DFT results

Within PBEsol, hexagonal La2PbSi3Zn6 [P-6m2, hexagonal] is found to have an average DOS within approximately ±0.4 eV of the Fermi level of 0.443 states/eV per atom.
Within LDA, an isolated sheet of hexagonal SSeSn [P63mc, hexagonal] (1L) (remark: doubtful) is found to have an ionization energy of 6.44 eV.
Within r2SCAN, antiperovskite CGaMn3 (remark: doubtful) is found to have a volume per atom of 12.6 Å³ per atom. Experimentally, it has a volume of 11.83 Å³/atom (diffraction).
Within PBEsol, a slab cut parallel to the (110) plane of Al2CoNi (~8 Å thick, outermost Al replaced by In) is found to have an average nearest-neighbor distance of 2.434 Å, an out-of-plane distance between the outermost atoms of 7.020 Å and a separation between a replacement atom and the closest atom in the rest of the thin film of 2.535 Å.
Within r2SCAN, rhombohedral TaW3 (0001) [R-3m, rhombohedral] (5.6 Å thick layer) is found to have an average DOS within approximately ±0.2 eV of the Fermi level of 0.886 states/eV per atom.
A neutral Ta vacancy (6-fold site) in TaN [P-62m] (36-atom cell, Ta-rich) was studied in rev-vdW-DF2 (remark: doubtful: it includes the strain energy of another functional's geometry), where its formation energy equals 3.94 eV.
Within r2SCAN+D3(BJ), Cl substituting for S (next to 3 Hf) in Hf2ZrS2Se4 [P3m1] (12.5% Cl) (remark: doubtful) is found to have a total spin magnetic moment of the cell of 0.160 μB and a largest single-site spin moment (m_max) of 0.038 μB.
A neutral vacant Ti site (Va_Ti) in trigonal HfSe4Ti [P-3m1, trigonal] (24-atom supercell) was studied in rev-vdW-DF2, where its average DOS within approximately ±0.4 eV of the Fermi level equals 0.399 states/eV per atom.
rhombohedral Al2AsP (11-20) [R3m, rhombohedral] (7.9 Å thick layer) was studied in PBEsol, where its E_vac − E_CBM equals 4.41 eV.
orthorhombic B4Fe (010) (7.9 Å thick layer) was studied in PBEsol (remark: doubtful), where its γ_surf equals 3.92 J/m2.
A slab cut parallel to the (110) plane of GaN (~11 Å thick, outermost Ga replaced by B) was studied in PBE+D4, where its ionization energy equals 6.21 eV.
The (100) surface of LaSi2NbO8 [I-4m2] (6.9 Å film) was studied in HSE06@PBE, where its E_vac − E_CBM equals 3.83 eV.
Within PBEsol, a neutral Ga-on-In antisite (site 2 of 2) in In2AlGaO6 [R3] (40-atom cell, from the pure elements) is found to have a formation energy of -0.55 eV.
orthorhombic Ge2NiTi (100) [Pmn21, orthorhombic] (7.7 Å thick layer) was studied in LDA, where its average DOS within approximately ±0.2 eV of the Fermi level equals 0.633 states/eV per atom.
L10 AuPd (110) (8.0 Å thick layer) was studied in r2SCAN (remark: doubtful), where its average DOS within approximately ±0.2 eV of the Fermi level equals 0.869 states/eV per atom.
3C-CSi (110) [F-43m, cubic] (6.2 Å slab, dangling bonds saturated with H) was studied in r2SCAN, where its nucleus-to-nucleus film thickness excluding hydrogen atoms equals 4.604 Å and its shortest distance between non-H atoms equals 1.868 Å.
Within rev-vdW-DF2, an isolated sheet of 2H-NbS2 [P63/mmc, hexagonal] (2-layer slab) is found to have a cleavage energy of 0.51 J/m2.
Within r2SCAN, a neutral vacant S site (Va_S) (6-fold site) in hexagonal BiN2STa [P-6m2, hexagonal] (30 atoms per supercell, pure elements as reference) is found to have a formation energy of 1.27 eV.
Within rev-vdW-DF2, a neutral vacant N site (Va_N) (site 2 of 2) in hexagonal BN [P-6m2, hexagonal] (36-atom simulation cell, -3% equibiaxial strain parallel to (0001)) is found to have a mean outward relaxation of the nearest neighbours around the defect of -0.151 Å and a maximum host-atom displacement of 0.151 Å.
Within PET-OMat-S (machine-learned potential), a neutral Se-on-S antisite in Pt5S2Se8 [P-3m1] (45-atom cell, from the pure elements) (remark: doubtful: it includes the strain energy of another functional's geometry) is found to have a formation energy of 0.00 eV.
Substitutional Mn on the Li site (Mn_Li) in tetragonal InLiO2 [I41/amd, tetragonal] (on 1 of 8 sublattice sites) was studied in mBJ (remark: doubtful: the moment doesn't fit the electron count, so bands are partly filled on this k-mesh), where its total spin magnetic moment of the cell equals 5.026 μB and its largest single-site spin moment (m_max) equals 4.512 μB.
Sr2PbMgNb2O9 [P-3m1] was studied in MACE-MPA-0 (machine-learned potential), where its C44 equals 65.95 GPa, its highest Γ-point phonon frequency of the simulation cell equals 791.7 cm⁻¹, its Poisson's ratio (Voigt–Reuss–Hill average) equals 0.275, its polycrystalline longitudinal sound velocity equals 6.064 km s⁻¹, its aggregate shear-wave velocity V_S equals 3.378 km s⁻¹ and its Debye temperature Θ_D from the average sound velocity equals 470.7 K.
orthorhombic PdPtSi2 (100) [Pmn21, orthorhombic] (7.1 Å thick layer) was studied in PBEsol, where its average nearest-neighbor distance equals 2.376 Å, its slab thickness between the outermost nuclei equals 5.247 Å and its separation of the closest pair of atoms equals 2.342 Å.
The (11-20) surface of SnGe4SeTe4 [R3m] (8.4 Å film) was studied in TPSS, where its calculated band gap equals 0.60 eV.
Within PBE, cubic MnOsVZr (110) [F-43m, cubic] (4.4 Å thick layer) (remark: doubtful) is found to have a work function φ of 3.98 eV.
Within rev-vdW-DF2, SnBiSbTe4 [R3m] is found to have a volume per atom of 33.4 Å³ per atom.
Within PBE, the (001) surface of Sb2O3 [Pccn] (10.8 Å film) is found to have an ionization energy of 4.97 eV.
A neutral vacant Al site (Va_Al) (11-fold site) in δ-Al3Ni2 (30-atom supercell) was studied in PBE, where its average DOS within approximately ±0.4 eV of the Fermi level equals 0.374 states/eV per atom.
cubic ClTl (001) [Fm-3m, cubic] (16.3 Å thick layer) was studied in LAK (remark: doubtful: it includes the strain energy of another functional's geometry), where its γ_surf equals 0.14 J/m2.
Within PBE, a neutral O vacancy (site 1 of 4) in HfZrTi2O8 [P2] (24-atom cell) is found to have a calculated maximum gap around the Fermi energy of 2.585 eV and a calculated gap between the highest occupied and lowest unoccupied levels of 0.316 eV.
Within LDA, tetragonal In3P2Sb (100) [I-4m2, tetragonal] (4.3 Å thick layer) (remark: doubtful: it includes the strain energy of another functional's geometry) is found to have a γ_surf of 0.55 J/m2.
Within r2SCAN, NaCl-type SbY (110) (10.8 Å thick layer) is found to have an average DOS within approximately ±0.2 eV of the Fermi level of 0.286 states/eV per atom.